Simulation summary

At the SCAN level, cubic Mg3ZnO4 (Pm-3m, no. 221) (biaxially strained by -0.8% in the (001) plane) shows an elastic strain energy of 1.403 meV per atom and a mean in-plane stress (negative in compression) of -2.813 GPa.

According to MACE-MPA-0 (machine-learned potential), trigonal TiOsSb (P31m, no. 157) has a softest optical mode frequency at q = 0 (negative if unstable) of 66.82 1/cm.

According to DFT (r2SCAN), orthorhombic Ti3MoN2 (Imm2, no. 44) (under uniaxial strain of -1.5% in the [001] direction) has a maximum first-shell N–neighbour separation r_max of 2.106 Å and a ⟨ε⊥⟩ of 0.384 %.

At the SevenNet-0 (machine-learned potential) level, tetragonal BaSrHf2O6 (P4/mmm, no. 123) (under uniaxial strain of +2% in the [010] direction) shows a volume per atom of 14.7 Å^3/atom.

At the PET-OMat-S (machine-learned potential) level, rhombohedral In2BAl2N5 (R3m, no. 160) shows a softest optical mode frequency at q = 0 (negative if unstable) of -129.5 1/cm.

According to DFT (LDA), rhombohedral Ca6CoNiTi2O12 (R32, no. 155) has a calculated band-gap energy of 0.00 eV.

At the DFT-PBEsol level, Ti3Mn3InSb (Amm2) (+0.8% biaxial strain in the (001) plane) (remark: doubtful) shows a volume per atom of 15.6 Å^3/atom.

According to rSCAN, pyrite-type CdSe2 (Pa-3) has a calculated band-gap energy of 1.00 eV.

According to DFT (LDA), rhombohedral TiWC2 (R-3m, no. 166) (fixed ZrWC2 cell) has a calculated band-gap energy of 0.00 eV.

According to DFT-PBE, monoclinic TiPdNi2Si4 (Pm, no. 6) (remark: doubtful: it includes the strain energy of another functional's geometry) has an enthalpy of formation of -0.37 eV/atom.

According to PW91, BaZn2P2 (I4/mmm) has an enthalpy of formation of -0.76 eV/atom.

At the PET-MAD-S 1.6 (machine-learned potential) level, monoclinic SrHfH6 (C2/m, no. 12) shows a volume per atom of 9.0 Å^3/atom.

According to DFT-PBE, orthorhombic Hg2Sn2S2TeSe (Pmm2, no. 25) has an enthalpy of formation of -0.19 eV/atom.

At the PBE+D3(BJ) level, trigonal HfTi4Se10 (P-3m1, no. 164) (biaxially strained by +1.5% in the (0001) plane) shows an a of 3.587 Å, a c of 29.20 Å, a mass per unit volume of 5.918 g/cc, a mean nearest-neighbour distance of 2.579 Å, a shortest Hf–neighbor distance in the first coordination shell of 2.642 Å and a maximum first-shell Hf–neighbour separation r_max of 2.642 Å.

At the DFT-PBEsol level, defect chalcopyrite mercury gallium selenide (under uniaxial strain of -0.75% in the [001] direction) shows a softest optical mode frequency at q = 0 (negative if unstable) of 49.53 1/cm.

At the DFT-PBE level, Hf4ZnSi (I422) (-2% uniaxial strain along [110]) shows an a of 6.568 Å, a c of 5.296 Å, a mass per unit volume of 11.74 g/cc, a mean nearest-neighbour distance of 2.759 Å, a shortest Zn–neighbor distance in the first coordination shell of 2.648 Å and a maximum first-shell Zn–neighbour separation r_max of 2.830 Å.

According to PW91, a sheet of Re2Se2STe has a DOS near EF (about ±0.2 eV) of 0.257 states/eV per atom.

According to MACE-MPA-0 (machine-learned potential), hexagonal Lu2InGaO6 (P-6m2, no. 187) (remark: without LO-TO splitting) has a maximum zone-center phonon frequency (no LO-TO splitting) of 661 1/cm.

According to PET-MAD-S 1.6 (machine-learned potential), antifluorite lithium oxide (biaxially strained by -2% in the (111) plane) has an elastic strain energy of 4.416 meV per atom and a mean in-plane stress (negative in compression) of -4.540 GPa.

According to DFT (LDA), Ge2Sc2SeTe4 (Cm) has a hole effective mass (harmonic mean over directions) of 0.144 m_0.

According to DFT-PBEsol, hexagonal aluminum diboride (P6/mmm, no. 191) has a softest optical mode frequency at q = 0 (negative if unstable) of 300.6 1/cm.

According to DFT-PBEsol, rhombohedral InAlO3 (R32, no. 155) (under uniaxial strain of +1.5% in the [1-100] direction) has a volume per atom of 10.6 Å^3/atom.

Experiment gives unstrained SrSnO3 (Pnma) a band gap of 3.9 eV (powder, 295 K, UV-Vis-NIR reflectance). At the GLLB-SC level, orthorhombic strontium stannate (Cmmm, no. 65) (fixed SrTiO3 cell) shows a calculated band-gap energy of 5.00 eV.

At the PBE+D3(BJ) level, monoclinic Al4PAsSb2 (Cm, no. 8) (biaxially strained by +2% in the (100) plane) shows an electron effective mass of 0.12 m_0.

At the DFT-PBEsol level, orthorhombic dicalcium silicide (Pnma, no. 62) shows a maximum first-shell Ca–neighbour separation r_max of 3.208 Å.

At the WC level, CoCu (P4/mmm) shows a DOS near EF (about ±0.4 eV) of 1.079 states/eV per atom, a spin polarization near EF of -67.53 % and a maximum atom-resolved spin moment of 1.654 μB.

At the GFN1-xTB (tight binding) level, a sheet of Mo4Se7S shows an electron effective mass of 0.59 m_0.

At the DFT-PBE level, trigonal SnSi5C6 (P3m1, no. 156) shows a hole effective mass (harmonic mean over directions) of 0.612 m_0.

At the DFT (LDA) level, tetragonal LaMnZn2 (P4/mmm, no. 123) (-3% strain along [100], no Poisson relaxation) shows a net magnetization of 0.82 μ_B/atom.

At the DFT-PBE level, trigonal CoCuIn3 (P3m1, no. 156) (biaxially strained by +1% in the (11-20) plane) shows a strain perpendicular to the (11-20) plane of -0.887 %.

At the DFT-PBE level, a free-standing 2D crystal of germanium selenide (uniaxial strain of +2.25% parallel to the shortest primitive vector) (remark: without LO-TO splitting) shows a maximum zone-center phonon frequency (no LO-TO splitting) of 234 1/cm.

Experiment gives HfO2 (orthorhombic ferroelectric, Pca21) a static permittivity of 30 (approximate value, polycrystalline film). At the DFT-PBEsol level, ferroelectric orthorhombic hafnium oxide (biaxially strained by +0.8% in the (010) plane) shows a low-frequency dielectric constant of 22.1.